DFT results

crystal & space group & system & observed & functional & remark & result \\
\hline
SnHfS4 & No. 164 & - & - & HSE06+D3(BJ) & - & calculated widest gap in the density of states around EF 1.960 eV; calculated occupied-unoccupied gap 1.960 eV \\
In2Si2O7 & C2/m & As substituting for O (site 3 of 3), 1 in 28 & - & PBEsol & doubtful & calculated widest gap in the density of states around EF 0.572 eV \\
Sn3ZrS8 & No. 156 & - & - & HSE06+D3(BJ) & - & calculated widest gap in the density of states around EF 1.731 eV; calculated occupied-unoccupied gap 1.731 eV \\
SnSi3Ge4 & No. 42 & - & - & HSE06 & - & calculated widest gap in the density of states around EF 1.017 eV; calculated occupied-unoccupied gap 1.017 eV \\
In2TeSe & Cm & As substituting for Se, 1 in 9 & - & HSE06+D3(BJ) & - & calculated widest gap in the density of states around EF 0.771 eV; calculated occupied-unoccupied gap 0.000 eV \\
Ti3PbO7 & No. 11 & - & - & LDA & - & calculated widest gap in the density of states around EF 2.079 eV; calculated occupied-unoccupied gap 2.079 eV \\
RbHS & No. 11 & neutral Rb vacancy defect, supercell size: 36 atoms & - & HSE06 & - & calculated widest gap in the density of states around EF 4.325 eV; calculated occupied-unoccupied gap 0.000 eV \\
In2Ag2SiSe6 & No. 9 & In-site Ti (site 1 of 2), 1 of 8 replaced & undoped In2Ag2SiSe6 (Cc): band gap = 1.68 eV (300 K, optical absorption edge) & HSE06 & - & calculated widest gap in the density of states around EF 1.567 eV; calculated occupied-unoccupied gap 1.567 eV; total magnetic moment per cell 1 Bohr magnetons; largest atomic spin magnetic moment 0.907 Bohr magnetons \\
Rh2CdO4 & No. 227 & - & - & HSEsol & - & calculated widest gap in the density of states around EF 2.651 eV; calculated occupied-unoccupied gap 2.651 eV \\
Na3POS3 & Cmc21 & Se substituting for S (5-fold site), 4.17% Se & - & HSE06 & - & calculated widest gap in the density of states around EF 3.959 eV; calculated occupied-unoccupied gap 3.959 eV \\
Pb8Se3Te5 & No. 10 & Te-site Sb (site 1 of 3), 1 of 10 replaced & - & r2SCAN & - & calculated widest gap in the density of states around EF 0.628 eV; calculated occupied-unoccupied gap 0.000 eV \\
BiSrSe2F & - & 2D slab & - & HISS & doubtful: the cell's symmetry or starting geometry may have kept it from a lower structure & calculated widest gap in the density of states around EF 1.328 eV; calculated occupied-unoccupied gap 1.328 eV \\